Computed values

NaH in Fm-3m was studied in PBE0, where its volume equals 14 A^3/atom. When NaH (Fm-3m) is measured, the volume is 14.53 Å³/atom (diffraction).

cubic CsSnCl3 in Pm-3m was studied in revPBE+D3, where its volume equals 35 A^3/atom. Experiment gives it a volume of 33.35 Å³/atom (diffraction).

penroseite (nickel diselenide) was studied in r²SCAN, where its cell parameter a equals 6.034 angstrom. Experimentally, NiSe2 (Pa-3) has a = 5.96 Å (pyrite).

Within revTPSS, L12 trinickel aluminide is found to have a formation energy from the elements of -0.4 eV atom⁻¹. Measurements on it find a formation enthalpy of -37.5 kcal/mol (L1_2).